Computed values

QSGW with the vertex gives Ba2B6O9(OH)4 (P21) (on the r2SCAN structure) a computed minimum vertical gap between the valence and conduction bands of 9.98 eV.

r2SCAN0 predicts that omeiite (OsAs2) (Pnnm) (on the r2SCAN structure) has a computed minimum vertical gap between the valence and conduction bands of 2.40 eV.

HSE06 gives monoclinic GeP (C2/m) (remark: it relaxed far from the starting structure) a computed minimum vertical gap between the valence and conduction bands of 2.11 eV. Measurements on GeP (C2/m) find a band gap of 0.9 eV.

B3LYP gives Sr3Cr2O8 (R-3m) a computed minimum vertical gap between the valence and conduction bands of 2.54 eV.

revTPSS predicts that PbAlO(BO3) (Pnma) has a computed minimum vertical gap between the valence and conduction bands of 3.02 eV.

r2SCAN+rVV10 gives CsCu2I3 (Cmcm) a computed minimum vertical gap between the valence and conduction bands of 2.35 eV.

RPBE predicts that BeAl6O10 (P21/c) has a computed minimum vertical gap between the valence and conduction bands of 5.10 eV.

LC-ωPBE gives gamma-Ag2WO4 (on the r2SCAN structure) a computed minimum vertical gap between the valence and conduction bands of 8.75 eV. In experiments on Ag2WO4 (Fd-3m), the band gap is 3.21 eV (powder, diffuse reflectance).

HSEsol predicts that Ba5(BO3)3F (Pnma) has a computed minimum vertical gap between the valence and conduction bands of 5.65 eV. Experimentally, Ba5(BO3)3F (Pnma) has an optical gap of 5.3 eV (orthorhombic, Sr5(BO3)3F type, single crystal, 300 K, optical absorption).

HSE06+D3 predicts that K3Ta2AsSe11 (Cc) has a computed minimum vertical gap between the valence and conduction bands of 2.01 eV.

LC-ωPBE predicts that Cu2CoSnS4 (I-42m) (on the r2SCAN structure) has a computed minimum vertical gap between the valence and conduction bands of 6.33 eV.

CAM-B3LYP gives RbCu2VS4 (Ama2) (on the r2SCAN structure) a computed minimum vertical gap between the valence and conduction bands of 5.03 eV. As measured, RbCu2VS4 (Ama2) has a band gap of 1.45 eV (optical measurement).